| formula | space group | system | theory | remark | ΔEf [eV/atom] | experimental value |
|---|---|---|---|---|---|---|
| hexagonal Ti3Ir3SiGe2 | No. 189 | - | PET-MAD-S 1.6 (machine-learned potential) | - | -0.90 | - |
| triclinic Ga2Al2S2TeSe3 | No. 1 | - | DFT (PBEsol) | - | -0.67 | - |
| monoclinic RhSbS3 | No. 11 | - | rVV10 | - | -0.43 | - |
| Mg2BiN | R-3m | - | hybrid DFT (HSE06) | doubtful: it includes the strain energy of another functional's geometry | -0.57 | - |
| CO2 | C2 | - | DFT (PBEsol) | - | -0.98 | - |
| monoclinic BaWN3 | No. 12 | - | DFT (r2SCAN) | - | -0.79 | - |
| tetragonal La6ZnIn | No. 139 | - | DFT (r2SCAN) | - | -0.23 | - |
| Ir2PtGe4 | C2/m | - | DFT (r2SCAN) | - | -0.33 | - |
| monoclinic Zr2Ni7 | No. 12 | - | BEEF-vdW | doubtful: it includes the strain energy of another functional's geometry | -0.42 | formation enthalpy = -366 kJ/mol (by direct synthesis calorimetry) |
| monoclinic BaAs2P | No. 12 | - | DFT (PBEsol) | - | -0.65 | - |
| orthorhombic FeCo4Pt5 | No. 47 | - | DFT (PBEsol) | - | -0.10 | - |
| monoclinic Sr2Ca2MgCdP4 | No. 8 | - | DFT-LDA | doubtful: it includes the strain energy of another functional's geometry | -1.06 | - |
| FePtNi | C2 | - | vdW-DF-cx | doubtful: it includes the strain energy of another functional's geometry | -0.14 | - |
| monoclinic Be2Zn3SSe4 | No. 8 | - | PET-MAD-S 1.6+D3(BJ) (machine-learned potential) | - | -0.92 | - |
| Al2InGaTeSeS2 | Pm | - | DFT (PBEsol) | - | -0.51 | - |
| tetragonal LaAu4 | No. 139 | - | DFT (r2SCAN) | - | -0.63 | - |
| monoclinic VB3 | No. 12 | - | PET-OMat-S (machine-learned potential) | - | -0.48 | - |
| tetragonal Mg3AuAg2 | No. 123 | - | DFT-LDA | doubtful: it includes the strain energy of another functional's geometry | -0.40 | - |
| V4Ru4Ni5 | I4/m | - | hybrid DFT (HSE06) | doubtful: it includes the strain energy of another functional's geometry | -0.14 | - |
| hexagonal CaCu2Al | No. 194 | - | hybrid DFT (HSE06) | doubtful: it includes the strain energy of another functional's geometry | -0.25 | - |
| hexagonal Hf3C2Si | No. 194 | - | DFT (r2SCAN) | - | -0.99 | - |
| rhombohedral NbS2H | No. 160 | 2D sheet, 1-layer slab | rev-vdW-DF2 | - | -0.94 | - |
| trigonal Fe5Si | No. 164 | - | MACE-MPA-0 (machine-learned potential) | - | -0.18 | - |
| monoclinic CoCu3Ni | No. 8 | - | hybrid DFT (HSE06) | doubtful: the cell isn't fully relaxed | 0.01 | - |
| hexagonal Pd2Ge | No. 189 | - | vdW-DF2 | - | -0.34 | - |
| monoclinic CuAg3Cd2Si2Te8 | No. 5 | - | PET-OMat-S (machine-learned potential) | - | -0.18 | - |
| monoclinic TiPt2CuAl2 | No. 10 | - | hybrid DFT (HSE06) | doubtful: it includes the strain energy of another functional's geometry | -0.58 | - |
| hexagonal Ba3SnN | No. 194 | - | PET-OMAD-S (machine-learned potential) | - | -0.59 | - |
| tetragonal NaLiSeO4 | No. 82 | - | SevenNet-0 (machine-learned potential) | - | -1.42 | - |
| tetragonal Ga2GeSe | No. 122 | - | vdW-DF-cx | doubtful: it includes the strain energy of another functional's geometry | -0.29 | - |
| hexagonal CaNi2Ga | No. 194 | - | hybrid DFT (HSE06) | doubtful: it includes the strain energy of another functional's geometry | -0.38 | - |
| orthorhombic YPdAs | No. 62 | - | vdW-DF-cx | doubtful: it includes the strain energy of another functional's geometry | -1.24 | - |